CsHoZnTe3 in Cmcm | HSEsol | volume per atom 35.1 Å^3/atom; vs experimental value: volume 35.31 Å³/atom (153 K, diffraction)